Simulation summary

Compound & Space group & System & Method & Formation enthalpy [eV/atom] & experimental value \\
\hline
MnP-type IrSi & Pnma, No. 62 & - & r²SCAN & -0.7 & formation enthalpy -128.8 kJ/mol (powder, high-temperature direct synthesis calorimetry) \\
CoFeAl4 & P4/mmm & - & PET-OMat-S (machine-learned potential) & -0.4 & - \\
TaVCo2Ni2Si6 & Pm & 1 + 1 superlattice & r²SCAN & -0.4 & - \\
GaHf2C & R-3m, No. 166 & - & PET-MAD-S 1.6 (machine-learned potential) & -0.9 & - \\